ordered CdS0.75Se0.25 in Cm (under biaxial strain of -1.5% in the (001) plane) was studied in DFT (PBE), where its theoretical electronic band gap equals 0.85 eV.
Pt3Zn3Sn2 in Pmm2 (-1% biaxial strain in the (010) plane) was studied in DFT (PBEsol), where its largest Sn–ligand distance in the first coordination shell equals 3.248 angstrom and its out-of-plane strain normal to (010) equals 1.266 %.
As measured, Li3Au (Fm-3m) has a volume of 15.64 Å³/atom (diffraction). intermetallic Li3Au in Fm-3m was studied in DFT (PBEsol) (remark: doubtful), where its volume per atom equals 15.0 Å3/atom.
Within DFT (PBEsol), ordered Au2In0.5Ga0.5 in C2 is found to have a density of electronic states g(E) within roughly 0.2 eV on either side of the Fermi level of 0.288 states/eV per atom.
Zn3Se2Te in P-3m1 was studied in DFT (r2SCAN), where its density of electronic states g(E) within roughly 0.2 eV on either side of the Fermi level equals 0.198 states/eV per atom.
Within HSE06@PBE, lanthanum yttrium oxide (LaYO3) in P3m1 (under biaxial strain of -1.2% in the (0001) plane) is found to have a theoretical minimum direct band gap of 6.309 eV.
Within TPSS, Pd2NiCd in Pmm2 (no spin) (remark: doubtful) is found to have a density of electronic states g(E) within roughly 0.4 eV on either side of the Fermi level of 0.917 states/eV per atom.
intermetallic LuYCo4 in F-43m (uniaxial [110] strain of +1%) was studied in DFT (PBE), where its magnetic moment equals 0.62 Bohr magnetons per atom.
MnAuZn2 in P4/mmm was studied in LDA (VWN), where its theoretical electronic band gap equals 0.00 eV.
Within r2SCAN+D3(BJ), Li3AlGa2S3Se3 in Cm (on the lattice of In3AlGa2S3Se3) is found to have an average distance from each atom to its closest neighbor of 2.347 angstrom and a mean bond length between the Li site and its 4 nearest neighbours of 2.704 angstrom.
Within rev-vdW-DF2, h-BN in P63/mmc (+1.6% uniaxial strain along [1-100], other dimensions held) is found to have an electron band mass of 0.52 m_0.
Ti5NbC3N3 in Cm (uniaxial [100] strain of -1.6%) was studied in PET-OMat-S (machine-learned potential), where its volume per atom equals 10.1 Å3/atom.
hafnium tungsten nitride (HfWN2) in P-6m2 was studied in DFT (PBE), where its volume per atom equals 11.1 Å3/atom.
WTeO6 in Fm-3m was studied in DFT (r2SCAN) (remark: doubtful: it includes the strain energy of another functional's geometry), where its relative total energy (P4mm phase taken as zero) equals -10.53 meV atom⁻¹.
Measurements on LaSn3 (Pm-3m) find a Debye temperature of 205 K (calorimetric, experimental value quoted from Bucher et al.). Within PBE+D3, L12 LaSn3 in Pm-3m is found to have an aggregate compressional wave velocity VP of 3.628 km/s, a shear sound speed (polycrystalline) of 2.022 km/s and a θD from elastic constants of 223.3 K.
Experimentally, RuO2 (P42/mnm) has a bulk modulus of 270 GPa (rutile, isothermal). ruthenium oxide (RuO2) in P4_2/mnm was studied in DFT (PBE), where its bulk elastic modulus equals 256 GPa.
intermetallic CoNi2Cu in R3m was studied in EAM (force field), where its G_Hill equals 74.57 GPa, its aggregate Young's modulus Y (VRH) equals 194.0 GPa, its elastic modulus C11 equals 289.1 GPa, its elastic modulus C12 equals 112.8 GPa, its elastic modulus C13 equals 87.33 GPa and its elastic modulus C33 equals 305.0 GPa.
cubic SrTiO3 in Pm-3m (+1% biaxial strain in the (001) plane) was studied in rigid-ion Morse (force field), where its elastic strain energy equals 1.869 meV atom⁻¹ and its avg. in-plane stress (+ = tension) equals 2.443 GPa.
ZnGaPS in R3m (-1.5% biaxial (0001) strain at constant perpendicular cell length) was studied in DFT-LDA, where its elastic strain energy equals 6.311 meV atom⁻¹ and its avg. in-plane stress (+ = tension) equals -3.487 GPa.
ordered KCl0.5Br0.5 in R-3m (+1% biaxial (0001) strain at constant perpendicular cell length) was studied in DFT (PBEsol), where its softest optical mode frequency at q = 0 (negative if unstable) equals 81.84 cm^-1, its average electronic part of the relative permittivity equals 2.485, its isotropically averaged refractive index n(λ → ∞) equals 1.577 and its optical anisotropy Δn (ne − no) equals -0.004.
hafnium zirconium titanium nitride (HfZr3Ti2N6) in Amm2 (under biaxial strain of -3% in the (001) plane) was studied in DFT (PBEsol), where its theoretical electronic band gap equals 0.00 eV.
Within DFT (PBE), Al4P2AsSb in Cm (+1.5% uniaxial strain along [010]) is found to have a hole effective mass (harmonic mean over directions) of 0.257 m_0, an elastic strain energy of 1.653 meV atom⁻¹ and a uniaxial stress σ (positive in tension) of 1.507 GPa.
hafnium zirconium nitride (HfZr2N3) in P-3m1 (uniaxial [11-20] strain of -1.2%) was studied in DFT (r2SCAN), where its unit-cell parameter a equals 3.220 angstrom, its cell parameter along the c axis equals 15.93 angstrom, its mass per unit volume equals 9.431 g/cc, its average distance from each atom to its closest neighbor equals 2.257 angstrom, its shortest Hf nearest-neighbour distance equals 2.227 angstrom and its largest Hf–ligand distance in the first coordination shell equals 2.249 angstrom.
intermetallic Ta3Co2Ga6 in Pmmn was studied in DFT (PBE), where its maximum local spin moment equals 0.000 Bohr magnetons.